At the r²SCANh level, Zn2STe (Cm) shows a computed widest gap in the density of states around E<sub>F</sub> of 1.277 eV and a computed HOMO-LUMO energy gap ΔE<sub>HL</sub> of 1.277 eV. In the lab, ZnS0.5Te0.5 (alloy) shows a band gap of 2.36 eV.

According to HSE06, CaSc<sub>2</sub>SiN<sub>4</sub> (Cmcm, no. 63) has a computed widest gap in the density of states around E<sub>F</sub> of 2.192 eV and a computed HOMO-LUMO energy gap ΔE<sub>HL</sub> of 2.192 eV.

At the HSE06 level, the neutral Cu interstitial in Ga<sub>2</sub>Al<sub>4</sub>P<sub>3</sub>Sb<sub>3</sub> (Pm, no. 6) (48 atoms per supercell) shows a computed widest gap in the density of states around E<sub>F</sub> of 0.618 eV and a computed HOMO-LUMO energy gap ΔE<sub>HL</sub> of 0.000 eV.

At the DD-RSH-CAM level, AgNCO (Cmcm, no. 63) shows a computed widest gap in the density of states around E<sub>F</sub> of 4.600 eV and a computed HOMO-LUMO energy gap ΔE<sub>HL</sub> of 4.600 eV. In experiments on it, the optical gap is 4.0 eV (optical).

According to HSE06, Ba<sub>2</sub>Nb<sub>2</sub>O<sub>7</sub> (P2<sub>1</sub>, no. 4) has a computed widest gap in the density of states around E<sub>F</sub> of 4.434 eV and a computed HOMO-LUMO energy gap ΔE<sub>HL</sub> of 4.434 eV.

According to PBEsol, Cd<sub>7</sub>ZnS<sub>6</sub>Se<sub>2</sub> (P3m1, no. 156) has a computed widest gap in the density of states around E<sub>F</sub> of 0.723 eV and a computed HOMO-LUMO energy gap ΔE<sub>HL</sub> of 0.723 eV.

According to HSE06, a neutral Mn vacancy in TiMn2O6 (P-31m) (27-atom cell) (remark: not the ground state) has a computed widest gap in the density of states around E<sub>F</sub> of 0.454 eV, a computed HOMO-LUMO energy gap ΔE<sub>HL</sub> of 0.000 eV, a M<sub>tot</sub> per cell of 11 μB and a largest on-site spin moment of 2.918 μB.

At the HSE06 level, InGaN2 (Cc) shows a computed widest gap in the density of states around E<sub>F</sub> of 1.629 eV and a computed HOMO-LUMO energy gap ΔE<sub>HL</sub> of 1.629 eV. Experiment gives In0.5Ga0.5N (alloy, wurtzite, P63mc) a band gap of 1.75 eV (film, 295 K, optical absorption).

At the RS-DDH level, substitutional Cd on the Zn site in chalcopyrite ZnSiAs<sub>2</sub> (substituted fraction x = 1/8) shows a computed widest gap in the density of states around E<sub>F</sub> of 1.561 eV and a computed HOMO-LUMO energy gap ΔE<sub>HL</sub> of 1.561 eV. When undoped ZnSiAs2 (chalcopyrite, I-42d) is measured, the band gap is 1.7 eV (300 K, direct).

According to r²SCAN+rVV10, ZrGeO4 (I41/amd) has a computed widest gap in the density of states around E<sub>F</sub> of 5.131 eV and a computed HOMO-LUMO energy gap ΔE<sub>HL</sub> of 5.131 eV.

At the HISS level, Cl substituting for O (next to 1 Cu and 2 Mo) in CuMoO4-III (P-1) (6.25% Cl) (remark: not the ground state; doubtful: the run may have ended in a false, metastable or unconverged electronic or spin state) shows a computed widest gap in the density of states around E<sub>F</sub> of 2.945 eV, a computed HOMO-LUMO energy gap ΔE<sub>HL</sub> of 0.000 eV and a largest on-site spin moment of 0.749 μB.

According to HSE06, a neutral S-on-Pb antisite (site 3 of 4) in Pb4Sn3S7 (Imm2) (28-atom cell) has a computed widest gap in the density of states around E<sub>F</sub> of 0.387 eV and a computed HOMO-LUMO energy gap ΔE<sub>HL</sub> of 0.000 eV.

At the DD-r²SCANH level, LuBi<sub>2</sub>O<sub>4</sub>At (P4/mmm, no. 123) shows a computed widest gap in the density of states around E<sub>F</sub> of 1.639 eV and a computed HOMO-LUMO energy gap ΔE<sub>HL</sub> of 1.639 eV.

At the RS-DDH level, substitutional P on the B site (site 1 of 5) in MgB<sub>7</sub> (C2/m, no. 12) (substituted fraction x = 1/56) shows a computed widest gap in the density of states around E<sub>F</sub> of 0.879 eV and a computed HOMO-LUMO energy gap ΔE<sub>HL</sub> of 0.585 eV. When undoped MgB7 (Imma) is measured, the band gap is 1.9 eV (single crystal, UV-vis spectroscopy).

At the HLE17 level, substitutional Fe on the P site in Ag<sub>3</sub>PSe<sub>4</sub> (Pmn2<sub>1</sub>, no. 31) (substituted fraction x = 1/4) shows a computed widest gap in the density of states around E<sub>F</sub> of 0.607 eV and a computed HOMO-LUMO energy gap ΔE<sub>HL</sub> of 0.000 eV.

At the r2SCAN level, a neutral Se vacancy (site 6 of 7) in CdZn<sub>6</sub>Se<sub>7</sub> (R3m, no. 160) (42 atoms per supercell) shows a computed widest gap in the density of states around E<sub>F</sub> of 1.597 eV and a computed HOMO-LUMO energy gap ΔE<sub>HL</sub> of 1.597 eV.

At the TM level, neutral antisite Zn on the Sr sublattice in BaSrZnWO<sub>6</sub> (F-43m, no. 216) (40 atoms per supercell) (remark: doubtful: the cell's symmetry or starting geometry may have kept it from a lower structure) shows a computed widest gap in the density of states around E<sub>F</sub> of 1.686 eV and a computed HOMO-LUMO energy gap ΔE<sub>HL</sub> of 1.158 eV. Experimentally, undoped BaSrZnWO6 (Fm-3m) has a band gap of 3.5 eV (powder, 295 K, diffuse reflectance).

According to HSE06, As substituting for C in a sheet of CoC4N2H4Cl2 (1 in 8) (remark: doubtful: the cell isn't fully relaxed) has a computed widest gap in the density of states around E<sub>F</sub> of 1.376 eV, a computed HOMO-LUMO energy gap ΔE<sub>HL</sub> of 1.376 eV, a M<sub>tot</sub> per cell of 3 μB and a largest on-site spin moment of 2.549 μB.

At the WC level, CaIrO3-type MgSiO<sub>3</sub> shows a computed widest gap in the density of states around E<sub>F</sub> of 4.967 eV and a computed HOMO-LUMO energy gap ΔE<sub>HL</sub> of 4.967 eV. Measurements on MgSiO3 (enstatite, Pbca) find a band gap of 8.8 eV (300 K, normal-incidence specular reflectance).

According to HSE06@PBE, a neutral F vacancy (3-fold site) in K<sub>3</sub>SiF<sub>7</sub> (P4/mbm, no. 127) (44 atoms per supercell) has a computed widest gap in the density of states around E<sub>F</sub> of 4.600 eV, a computed HOMO-LUMO energy gap ΔE<sub>HL</sub> of 2.848 eV, a M<sub>tot</sub> per cell of 1 μB and a largest on-site spin moment of 0.234 μB.

At the HSE06 level, a neutral Sr vacancy in Sr<sub>2</sub>CoNbO<sub>6</sub> (Fm-3m, no. 225) (40 atoms per supercell) shows a computed widest gap in the density of states around E<sub>F</sub> of 2.747 eV, a computed HOMO-LUMO energy gap ΔE<sub>HL</sub> of 0.000 eV, a M<sub>tot</sub> per cell of 2 μB and a largest on-site spin moment of 0.123 μB.

At the r2SCAN level, substitutional Se on the Te site in NaLiTe (Pnma, no. 62) (substituted fraction x = 1/8) shows a computed widest gap in the density of states around E<sub>F</sub> of 3.107 eV and a computed HOMO-LUMO energy gap ΔE<sub>HL</sub> of 3.107 eV.

According to HSE06, substitutional In on the Zr site in ZrNbNO<sub>3</sub> (P2<sub>1</sub>, no. 4) (substituted fraction x = 1/4) has a computed widest gap in the density of states around E<sub>F</sub> of 2.006 eV, a computed HOMO-LUMO energy gap ΔE<sub>HL</sub> of 2.006 eV, a M<sub>tot</sub> per cell of 1 μB and a largest on-site spin moment of 0.680 μB.

According to HSE12, a neutral Cl vacancy (site 2 of 3) in a sheet of Nb<sub>3</sub>TeCl<sub>7</sub> (33 atoms per supercell) (remark: doubtful: differences from other cells or methods may come from unequal k-meshes, smearings or other settings) has a computed widest gap in the density of states around E<sub>F</sub> of 0.587 eV, a computed HOMO-LUMO energy gap ΔE<sub>HL</sub> of 0.587 eV and a largest on-site spin moment of 0.511 μB.